DFT results

Al-site Mg (Mg(Al)) (site 2 of 4) in InGaAl2N4 in Cm, #8 (substitution level 1/8) was studied in r²SCAN (remark: doubtful), where its net μ_spin per cell equals 0.403 Bohr magnetons and its maximum local spin moment equals 0.075 Bohr magnetons.

A 2D sheet of ordered Hf0.5Ti0.5Se2 in C2/m, #12 (2L) was studied in r²SCAN (remark: doubtful: the gap is so narrow that the bands may be crossed or inverted), where its calculated band gap Eg equals 0.14 eV.

Within GGA-PBE, In-site Ti (Ti(In)) in CuPt-ordered In0.5Ga0.5P in R3m, #160 (substitution level 1/7) is found to have a calculated width of the largest electronic gap close to EF of 1.143 eV and a calculated gap between the highest occupied and lowest unoccupied levels of 0.000 eV. In experiments on undoped In0.5Ga0.5P (CuPt-ordered, R3m), the band gap is 1.85 eV (298 K, ordered alloy, smallest gap observed).

Within r²SCAN, the (001) surface of rock-salt TiN in Fm-3m (16.8 Å film) is found to have an E_vac − EF of 2.75 eV. In the lab, TiN (Fm-3m) shows a work function of 4.7 eV.

The (100) surface plane of In2GaSb3 in I-4m2, #119 (thickness t = 4.5 Å) was studied in GGA-PBEsol, where its surface energy equals 0.41 J m-2.

A neutral H interstitial in GaAs in Cmc21 (under +1% of biaxial strain in the (10-10) plane, 32-atom cell, As-rich) was studied in GGA-PBE (remark: doubtful: it includes the strain energy of another functional's geometry), where its formation energy E_f equals 1.93 eV.

Within GGA-PBEsol, a neutral C antisite on the Si site (C(Si)) (next to 2 C) in Si3C in P-4m2, #115 (biaxially strained by +1.2% in the (001) plane, cell of 32 atoms) is found to have an electronic DOS in a window of about ±0.4 eV centered on the Fermi energy of 0.141 states/eV per atom.

NiWO4 in P2/c was studied in GGA-PBEsol (remark: not the ground state), where its maximum local spin moment equals 1.499 Bohr magnetons. Experimentally, it has an ordered moment of 2.25 μB (for Ni, by neutron diffraction, on a single crystal).

Within GGA-PBE, zirconium silicate in P321, #150 is found to have a lattice parameter along the a axis of 5.362 Å, a length of lattice vector c of 9.990 Å, a volumetric mass density of 2.447 g/cm³, a mean nearest-neighbour (NN) spacing of 1.765 Å and a Zr–neighbour distance averaged over the 4 closest atoms of 1.960 Å. When ZrSiO4 (zircon, I41/amd) is measured, the density is 4.6 g/cm³ (pycnometry).

Pb substituting for Sb in TlSbO2 in P4mm (under -2.25% of biaxial strain in the (001) plane (on the ordered crystal's own axes), 1 in 8) was studied in DFT-LDA, where its calculated width of the largest electronic gap close to EF equals 0.942 eV and its calculated gap between the highest occupied and lowest unoccupied levels equals 0.000 eV.

Within GGA-PBEsol, the (10-10) surface of Li5Al4 in P-3m1 (11.5 Å film) is found to have an E_vac − EF of 3.44 eV.

Within rev-vdW-DF2, a neutral native Te interstitial (Te(i)) in TaWTe4 in P-6m2, #187 (supercell size: 24 atoms, reference: pure elements) is found to have a formation energy E_f of 2.56 eV.

Within GGA-PBEsol, Mg6SiGe2 in Immm, #71 is found to have a calculated gap between the highest occupied and lowest unoccupied levels of 0.083 eV.

ZrMo2 in I41/amd, #141 (-0.8% biaxial strain in the (001) plane) was studied in GGA-PBEsol, where its electronic DOS in a window of about ±0.4 eV centered on the Fermi energy equals 0.623 states/eV per atom.

Hf2Ga in I4/mcm, #140 was studied in DFT-LDA, where its electronic DOS in a window of about ±0.4 eV centered on the Fermi energy equals 0.931 states/eV per atom.

Se-site S (S(Se)) (site 4 of 4) in NbWMo2Se8 in P-6m2, #187 (substitution level 1/24) was studied in DFT-LDA (remark: doubtful: it includes the strain energy of another functional's geometry), where its ΔE_sub equals -0.58 eV.

Cu substituting for Ag in Ag in Fm-3m (1 in 27) was studied in GGA-PBEsol (remark: doubtful), where its electronic DOS in a window of about ±0.4 eV centered on the Fermi energy equals 0.267 states/eV per atom.

Within GGA-PBEsol, Ca3Ag3SbP2 in P-62m is found to have a B0 of 70 GPa.

Within GGA-PBE, O-site N (N(O)) (site 1 of 8) in ordered Mg0.5Zn0.5O in Cm, #8 (substitution level 1/16) is found to have a lattice parameter along the a axis of 21.68 Å, a lattice parameter b of 3.321 Å, a length of lattice vector c of 5.701 Å, an average of the 4 shortest interatomic distances from the doping site of 2.035 Å and a relative change in mean atomic volume of 0.666 %.

Within GGA-PBE, Al-site Ge (Ge(Al)) in Ti4AlN3 in P63/mmc, #194 (25% Ge doping) is found to have a calculated gap between the highest occupied and lowest unoccupied levels of 0.000 eV.

A 2D sheet of MoSeTe in P-3m1, #164 (3L) was studied in rev-vdW-DF2 (remark: doubtful), where its E_vac − E_CBM equals 3.90 eV.

The (100) surface plane of ScPdZn in Cmcm, #63 (thickness t = 4.3 Å) was studied in r²SCAN, where its surface energy equals 1.52 J m-2.

CoAuSi2 in Pmn21, #31 was studied in r²SCAN, where its enthalpy of formation equals -0.03 eV/atom.

Within GGA-PBEsol, the (010) surface plane of NbV in Cmmm, #65 (thickness t = 13.9 Å) is found to have an E_vac − EF of 4.10 eV.

Within GGA-PBEsol, the (100) surface plane of dinickel boride in I4/mcm, #140 (thickness t = 7.4 Å) is found to have a surface energy of 3.11 J m-2.

ordered Hf0.5Zr2.5N4 in R-3m, #166 was studied in GGA-PBEsol, where its volumetric mass density equals 6.648 g/cm³, its mean nearest-neighbour (NN) spacing equals 2.120 Å, its lattice parameter along the a axis equals 6.421 Å, its length of lattice vector c equals 15.67 Å, its Hf–neighbour distance averaged over the 4 closest atoms equals 2.183 Å and its Zr–neighbour distance averaged over the 4 closest atoms equals 2.156 Å.

Within r²SCAN, the (111) surface plane of antifluorite lithium oxide (thickness t = 8.0 Å) is found to have a valence band maximum below the vacuum level of 4.13 eV.

A neutral P antisite on the N site (P(N)) (site 4 of 4) in B3N2P in Cm, #8 (supercell size: 36 atoms, reference: pure elements) was studied in MACE-MPA-0 (machine-learned potential) (remark: doubtful: it relaxed to a cell whose proportions differ from the given one's by over 8%), where its formation energy E_f equals 3.79 eV.

Within BLYP, Ru5Si3 in Pbam, #55 (remark: doubtful: it includes the strain energy of another functional's geometry) is found to have an enthalpy of formation of -0.12 eV/atom.

Within r²SCAN, the (010) surface of Ti2CN in Cmmm (10.6 Å film) is found to have a surface energy of 1.61 J m-2.

Within GGA-PBE, the (11-20) surface plane of ordered Si0.5Ge0.25Sn0.25 in P3m1, #156 (film thickness: 8.2 Å, termination: H) is found to have a centre-to-centre vertical distance between the film's highest and lowest atoms other than hydrogen of 6.371 Å and a shortest distance between non-H atoms of 2.426 Å.

A 2D sheet of Bi3SbTe6 in Pm, #6 (1-layer slab) was studied in rev-vdW-DF2, where its E_vac − E_CBM equals 4.59 eV.